Simulation summary

| Compound | Space group | Case | Functional | Remark | Result | lab value |
|---|---|---|---|---|---|---|
| CS₂ | R-3c | 1 GPa | LC-ωPBE | - | calculated band gap 8.9 eV | - |
| C₄H₄BI₃N₂ | P-1 | - | HSE06+D3(BJ) | - | calculated lowest direct bandgap 2.545 eV | - |
| YSn2 | Cmcm | - | rVV10 | doubtful: it includes the strain energy of another functional's geometry | heat of formation -0.6 eV per atom | formation enthalpy -194.5 kJ/mol (direct isoperibol calorimetry) |
| AgMnTiS₄ | Imma | biaxially strained by +1.5% in the (001) plane | GGA-PBEsol | - | cell volume per atom 18 Å^3/atom | - |
| Pr₃Sn | Pm-3m | - | GGA-PBEsol | - | cell volume per atom 26 Å^3/atom | - |
| CaLaY₂Te₄ | Imma | ordered Imma structure with 46% unlike-atom pairs | HSE06 hybrid DFT | doubtful: it includes the strain energy of another functional's geometry | heat of formation -1.7 eV per atom | - |
| BaFePtP2 | F222 | -1.5% uniaxial strain along [110] | TM | - | mean density of states in a window of roughly ±0.4 eV centred on E_F 0.641 states/eV per atom; largest atomic spin magnetic moment 1.720 Bohr magnetons | - |
| RbPrS2 | R-3m | +1.5% biaxial strain in the (0001) plane, other dimensions held | GGA-PBEsol | - | average nearest-neighbor distance ⟨d_NN⟩ 2.967 angstrom; distance from praseodymium to the closest atom in its first coordination shell 2.836 angstrom; maximum first-shell bond length around praseodymium 2.836 angstrom | - |
| cubic Ba2BiTaO6 | Fm-3m | at 10 GPa | revTPSS | - | m_e* 0.80 m0 | - |
| Ga2Se2Te | I41md | -1.5% biaxial strain in the (001) plane | r2SCANh | - | calculated lowest direct bandgap 2.636 eV | - |
| Cd₈SeS₃Te₄ | Pm | 2 GPa | GGA-PBEsol | - | cell volume per atom 29 Å^3/atom | - |
| CdSnAsSb | Cc | -2% strain applied along the [001] axis | GGA-PBEsol | - | cell volume per atom 31 Å^3/atom | - |